Calculated properties

brownmillerite In₂Sr₂O₅, O-site P (site 3 of 3), 5% P substitution / HSE06@PBE (remark: doubtful) / calculated largest spacing between adjacent energy levels near the Fermi level: 1.260 eV
BiSbTe₃ in No. 160, neutral Te-site vacancy (next to 3 Sb), 35 atoms per supercell / HSEsol / calculated largest spacing between adjacent energy levels near the Fermi level: 0.474 eV / calculated energy separation between the highest filled and lowest empty states: 0.474 eV
Bi₃SbSeTe₅ in No. 1, Sb-site Hg, 1 in every 4 substituted / r2SCAN+rVV10 / calculated largest spacing between adjacent energy levels near the Fermi level: 0.645 eV / calculated energy separation between the highest filled and lowest empty states: 0.000 eV
AlGaO₃ in No. 155 / LAK / calculated largest spacing between adjacent energy levels near the Fermi level: 5.178 eV / calculated energy separation between the highest filled and lowest empty states: 5.178 eV; vs measured: AlGaO3 (alloy, R-3c): band gap 6.45 eV (film, XPS energy-loss onset)
Al₅GaInAs₇ in No. 1, neutral As-site vacancy (site 7 of 7), 28 atoms per supercell / GGA-PBEsol / calculated largest spacing between adjacent energy levels near the Fermi level: 0.364 eV / calculated energy separation between the highest filled and lowest empty states: 0.000 eV
ordered In₀.₅Ga₀.₂₅Al₀.₂₅N in No. 82, Ga-site Hg, 1 in every 4 substituted / HSE06+D4 (remark: doubtful) / calculated largest spacing between adjacent energy levels near the Fermi level: 0.521 eV / net spin magnetization integrated over the cell: 1 Bohr magnetons
cubic perovskite KMgF3 in Pm-3m, Al substituting for Mg, 1 in 7 / GGA-PBE / calculated largest spacing between adjacent energy levels near the Fermi level: 6.614 eV / calculated energy separation between the highest filled and lowest empty states: 0.000 eV
YBiO₂Te in No. 107, neutral Y-site vacancy, 25 atoms per supercell / HSE03 (remark: doubtful: the moment doesn't fit the electron count, so bands are partly filled on this k-mesh) / calculated largest spacing between adjacent energy levels near the Fermi level: 1.412 eV / calculated energy separation between the highest filled and lowest empty states: 0.000 eV / net spin magnetization integrated over the cell: 1.5 Bohr magnetons / largest atomic spin magnetic moment: 0.231 Bohr magnetons
K2MgZnF6 in I4/mmm / GGA-PBE / calculated largest spacing between adjacent energy levels near the Fermi level: 5.483 eV / calculated energy separation between the highest filled and lowest empty states: 5.483 eV
alumina in No. 148, Al-site Ge (site 2 of 3), 25% Ge substitution / TPSS / calculated largest spacing between adjacent energy levels near the Fermi level: 3.381 eV / calculated energy separation between the highest filled and lowest empty states: 0.000 eV; vs measured: undoped Al2O3 (α, R-3c): band gap 8.7 eV (single crystal)
α-BeCl2 in Ibam, neutral Be interstitial, 30-atom cell / HSE06@PBE / calculated largest spacing between adjacent energy levels near the Fermi level: 5.137 eV / calculated energy separation between the highest filled and lowest empty states: 5.137 eV
W2MoS3Se3, I substituting for Se (site 3 of 3) in a sheet, 16.7% I / r²SCAN / calculated largest spacing between adjacent energy levels near the Fermi level: 1.125 eV / calculated energy separation between the highest filled and lowest empty states: 0.114 eV
ordered Hf₀.₇₅Zr₀.₂₅O₂ in No. 121, Hf-site Si (site 2 of 2), 16.7% Si substitution / HSE06@PBE / calculated largest spacing between adjacent energy levels near the Fermi level: 6.142 eV / calculated energy separation between the highest filled and lowest empty states: 6.142 eV
SnSiGeO₆ in No. 1, neutral O-site vacancy (site 1 of 6), 27 atoms per supercell / PBEsol+D3(BJ) / calculated largest spacing between adjacent energy levels near the Fermi level: 2.886 eV / calculated energy separation between the highest filled and lowest empty states: 2.886 eV
AgCsO in No. 139 / GGA-PBEsol / calculated largest spacing between adjacent energy levels near the Fermi level: 1.368 eV / calculated energy separation between the highest filled and lowest empty states: 1.368 eV
HfSSe, isolated sheet / HSE / calculated largest spacing between adjacent energy levels near the Fermi level: 1.462 eV / calculated energy separation between the highest filled and lowest empty states: 1.462 eV
chalcopyrite cadmium germanium phosphide, Cd-site In, 1 in every 8 substituted / GGA-PBEsol / calculated largest spacing between adjacent energy levels near the Fermi level: 0.644 eV / calculated energy separation between the highest filled and lowest empty states: 0.000 eV; vs measured: undoped CdGeP2 (I-42d): band gap 1.8 eV
thortveitite (scandium disilicate) / HSE / calculated largest spacing between adjacent energy levels near the Fermi level: 6.453 eV / calculated energy separation between the highest filled and lowest empty states: 6.453 eV
ordered Ge₀.₅Si₀.₅SSe in No. 5 / GGA-PBEsol / calculated largest spacing between adjacent energy levels near the Fermi level: 1.498 eV / calculated energy separation between the highest filled and lowest empty states: 1.498 eV
ordered W₀.₅Mo₀.₅SSe in No. 156, (0001) biaxial strain, ε∥ = -1.5% / r²SCAN / calculated largest spacing between adjacent energy levels near the Fermi level: 1.080 eV / calculated energy separation between the highest filled and lowest empty states: 1.080 eV; vs measured: W0.5Mo0.5SSe (alloy, P63/mmc): optical gap 1.74 eV (nanostructure, UV-Vis absorbance)
4H-ZnS in P63mc, Sb substituting for Zn (site 1 of 2), 1 in 16 / PBE0 / calculated largest spacing between adjacent energy levels near the Fermi level: 1.510 eV / calculated energy separation between the highest filled and lowest empty states: 0.000 eV / net spin magnetization integrated over the cell: 1 Bohr magnetons / largest atomic spin magnetic moment: 0.290 Bohr magnetons; vs measured: undoped ZnS (4H, P63mc): band gap 3.85 eV
ordered Sn₀.₅Ge₀.₅C in No. 156, Ge-site Sb (site 1 of 2), 25% Sb substitution / GGA-PBEsol / calculated largest spacing between adjacent energy levels near the Fermi level: 0.583 eV / calculated energy separation between the highest filled and lowest empty states: 0.000 eV
InGa2Al3N6 in P3m1, Sn substituting for Ga (site 2 of 2), 1 in 6 / SCAN / calculated largest spacing between adjacent energy levels near the Fermi level: 0.848 eV / calculated energy separation between the highest filled and lowest empty states: 0.000 eV
SnSi4C5 in R3m, Ge substituting for Si (site 2 of 4), 1 in 12 / GGA-PBEsol (remark: doubtful) / calculated largest spacing between adjacent energy levels near the Fermi level: 0.792 eV
ordered Ge₀.₃Si₀.₇ in No. 5 / GGA-PBE / calculated largest spacing between adjacent energy levels near the Fermi level: 0.611 eV / calculated energy separation between the highest filled and lowest empty states: 0.611 eV; vs measured: Ge0.3Si0.7 (alloy, amorphous): optical gap 1.5 eV (film, hydrogenated amorphous alloy)
ordered W₀.₅Mo₀.₅S₂, S-site Se (next to 1 Mo and 2 W) in a sheet, 1 in every 24 substituted / GFN1-xTB (tight binding) / calculated largest spacing between adjacent energy levels near the Fermi level: 1.699 eV / calculated energy separation between the highest filled and lowest empty states: 1.699 eV
spinel Rh₂MgO₄, neutral Rh-site vacancy, 28 atoms per supercell / HSE / calculated largest spacing between adjacent energy levels near the Fermi level: 0.977 eV / calculated energy separation between the highest filled and lowest empty states: 0.846 eV / net spin magnetization integrated over the cell: 1 Bohr magnetons / largest atomic spin magnetic moment: 0.623 Bohr magnetons
Pb2ZrTiO6 in P4mm, neutral O vacancy (next to 1 Ti), 30-atom cell / LDA / calculated largest spacing between adjacent energy levels near the Fermi level: 1.206 eV / calculated energy separation between the highest filled and lowest empty states: 0.685 eV
ordered W₀.₅Mo₀.₅S₀.₂₅Se₁.₇₅ in No. 8 / r2SCANh / calculated largest spacing between adjacent energy levels near the Fermi level: 1.339 eV / calculated energy separation between the highest filled and lowest empty states: 1.339 eV
Zn₃BeS₃Se in No. 156 / HSE / calculated largest spacing between adjacent energy levels near the Fermi level: 3.202 eV / calculated energy separation between the highest filled and lowest empty states: 3.202 eV
ordered Sn₀.₂Ge₀.₈S₀.₂Te₀.₈ in No. 8, Te-site I (site 2 of 4), 1 in every 12 substituted / r2SCAN+rVV10 / calculated largest spacing between adjacent energy levels near the Fermi level: 0.531 eV / calculated energy separation between the highest filled and lowest empty states: 0.000 eV
ordered RbCaAs₀.₅Sb₀.₅ in No. 99, (001) biaxial strain, ε∥ = +1.5% / GGA-PBEsol / calculated largest spacing between adjacent energy levels near the Fermi level: 1.397 eV / calculated energy separation between the highest filled and lowest empty states: 1.397 eV